DFT results

When the (100) surface of Ga2O3 (C2/m) is measured, the electron affinity is 4 eV (single crystal, (100) face, photoemission spectroscopy). Within DFT (LDA), the (100) surface of β-Ga2O3 (C2/m) (17.7 Å film) is found to have an E_vac − E_CBM of 4.92 eV. The (112̄0) facet of wurtzite tin monocarbide (P6₃mc) (10.7 Å film, hydrogen-capped) was studied in HSE06@PBE, where its E_vac − E_CBM equals 2.23 eV. Within HSEsol, the (112̄0) facet of rhombohedral PbSnSSe (R3m) (6.3 Å film) is found to have an E_vac − E_CBM of 3.92 eV. In experiments on MoO3 (Pnma), the electron affinity is 6.4 eV. Within DFT (PBEsol), a two-dimensional structure of molybdic oxide-II (1 layer) is found to have an E_vac − E_CBM of 6.82 eV. The (010) surface of Ga3AlAs4 (Cm) (8.2 Å film) was studied in DFT (PBE), where its E_vac − E_CBM equals 3.97 eV. Experiment gives BN (cubic, F-43m) an electron affinity of -0.3 eV. Within revTPSS, a sheet of BN (P-6m2) (1 layer) is found to have an E_vac − E_CBM of 0.95 eV. The (112̄0) facet of rhombohedral Ag₂BrI (R3m) (4.5 Å film) was studied in HSE06@PBE, where its E_vac − E_CBM equals 3.08 eV. A (110)-oriented slab of mercury(II) telluride (about 12 Å thick) was studied in DFT (PBE), where its E_vac − E_CBM equals 4.38 eV. Within DFT (LDA), the (10-10) surface of Sc2GaN3 (P-3m1) (5.5 Å film) is found to have an E_vac − E_CBM of 3.73 eV. The (1 0 0) facet of monoclinic titanium orthosilicate (C2/m) (8.9 Å film) was studied in DFT (PBEsol), where its E_vac − E_CBM equals 4.36 eV. Within PW91, a (101)-oriented slab of hafnium dioxide (about 9 Å thick, with Se for the outermost O) is found to have an E_vac − E_CBM of 4.47 eV. Within PBEsol+D3(BJ), the (001) surface of Cs3HF2 (Immm) (6.4 Å film) is found to have an E_vac − E_CBM of 0.80 eV.